DFT results

When ordered Na0.6K0.4F (space group R-3m) is calculated with DFT-PBEsol (remark: doubtful), the hole mass (harmonic mean over directions) is 2.857 m_e. When InSb3Se2Te4 (space group Cm) is calculated with PBE+D3(BJ), the shortest distance from Se to its first shell of neighbours is 2.777 Å and the longest distance from Se to its first shell of neighbours is 2.846 Å. We ran PET-OMAD-S (machine-learned potential) on spinel sodium tungstate (pressurized to 20 GPa) and found that its volume is 11 Å³ per atom. In experiments on Na2WO4 (Fd-3m) at ambient pressure, the volume is 13.59 Å³/atom (298 K, diffraction). We ran DFT-PBEsol on NiCo6Fe2Si3 (space group I4/mmm) (uniaxial strain ε = +1% along [100]) and found that its lattice constant c is 16.30 Å, its density is 7.963 g/cm³, its mean distance to the nearest neighbour is 2.376 Å, its shortest distance from Co to its first shell of neighbours is 2.358 Å, its longest distance from Co to its first shell of neighbours is 2.790 Å and its mean transverse strain is -0.352 %. When TiSiO4 (space group F-43m) is calculated with DFT-PBE, the shear modulus (Hill average) is 25.80 GPa, the Young's modulus (Hill average) is 71.83 GPa, the elastic constant C11 is 133.7 GPa, the elastic constant C12 is 99.78 GPa and the elastic constant C44 is 34.16 GPa. We ran GLLB-SC on Ge3SSeTe (space group Cm) (applied [010]–[001] shear of +6.75%) and found that its theoretical band gap is 0.5 eV. When MgGe2SnTe5 (space group P3m1) is calculated with DFT (LDA), the density of states within about 0.2 eV of the Fermi level is 0.609 states/eV per atom. When CuInSn2P4 (space group I-4) is calculated with DFT-PBEsol, the volume is 23 Å³ per atom. We ran DFT-r2SCAN on ordered CuSn0.5Ge0.5O3 (space group R3) (remark: doubtful: it includes the strain energy of another functional's geometry) and found that its formation energy is -1.2 eV per atom. When Al2Ga4P5As (space group Pmm2) (pressurized to 1 GPa) is calculated with r²SCAN0+D4, the theoretical smallest direct gap is 3.063 eV. When SnTiS2Se2 (space group Cm) (uniaxial ε_[100] = -3.6%, ε_⊥ = 0) is calculated with PET-OMat-S (machine-learned potential), the energy relative to the unstrained cell is 6.605 meV/atom and the uniaxial stress, positive in tension is -2.566 GPa. When CaSr2F6 (space group Immm) ((001) biaxial strain, ε = +1.2%) is calculated with DFT-PBEsol, the lattice constant a is 4.046 Å, the lattice constant b is 5.725 Å, the lattice constant c is 11.83 Å, the density is 3.991 g/cm³, the mean distance to the nearest neighbour is 2.404 Å and the shortest distance from F to its first shell of neighbours is 2.366 Å. When TiSi (space group Cmmm) (+0.8% biaxial strain in the (010) plane) is calculated with DFT-r2SCAN, the density of states within about 0.2 eV of the Fermi level is 0.506 states/eV per atom, the energy relative to the unstrained cell is 1.328 meV/atom and the mean in-plane stress, positive in tension is 1.764 GPa. When Ge2SbInS5 (space group P3m1) is calculated with rev-vdW-DF2, the theoretical band gap is 0.7 eV. We ran PW91 on Fe3Mn (space group P2/m) and found that its density of states within about 0.2 eV of the Fermi level is 0.977 states/eV per atom, its mean Fermi velocity is 2.695 10⁵ m/s, its spin polarisation near the Fermi level is 46.19 % and its largest spin moment on one atom is 2.206 μB. We ran GFN1-xTB (tight binding) on Ge7C (space group Amm2) and found that its volume is 22 Å³ per atom. We ran DFT-PBEsol on hexagonal Pd2Ge (space group P-62m) (-1.5% biaxial strain in the (0001) plane) and found that its density of states within about 0.2 eV of the Fermi level is 0.214 states/eV per atom, its energy relative to the unstrained cell is 1.208 meV/atom and its mean in-plane stress, positive in tension is -1.395 GPa. When rhenium ditelluride (ReTe2) (space group Pa-3) is calculated with DFT (LDA), the energy relative to the trigonal prismatic (2H) structure is -3.46 meV/atom. When AlGaBN3 (space group P3m1) (pressurized to 5 GPa) is calculated with DFT-PBE, the theoretical band gap is 2.9 eV. When WSb2 (space group Pnnm) is calculated with DFT-PBEsol, the volume is 23 Å³ per atom. When VHfCSi (space group R3m) is calculated with DFT-r2SCAN, the density of states within about 0.2 eV of the Fermi level is 0.492 states/eV per atom, the mean Fermi velocity is 3.678 10⁵ m/s, the spin polarisation near the Fermi level is 8.47 % and the largest spin moment on one atom is 0.681 μB. When AlFeLa2O6 (space group R-3) is calculated with revPBE (remark: not the ground state), the net magnetic moment is 0.5 μB per atom. We ran PET-OMat-S (machine-learned potential) on PtCo2Si6 (space group P-3m1) (remark: without LO-TO splitting) and found that its highest zone-center phonon frequency is 380 cm⁻¹. We ran DFT-PBE on Ag5Ti3 (space group P4/mmm) and found that its density of states within about 0.2 eV of the Fermi level is 0.740 states/eV per atom, its spin polarisation near the Fermi level is 5.97 % and its largest spin moment on one atom is 0.533 μB.